{"compound": "monoclinic La₄RuAu(0 1 0)", "space_group": "#15", "system": "12.7 Å film", "method": "DFT (PBEsol)", "calculated band gap [eV]": 0.0}
{"compound": "orthorhombic MoSSe", "space_group": "#58", "system": "ultrathin sheet, 3 layers", "method": "HSE06+D3", "calculated band gap [eV]": 1.7, "experimental value": "MoSSe (P3m1): band gap = 1.96 eV (film, 1 layer, 13 K, scanning tunnelling spectroscopy)"}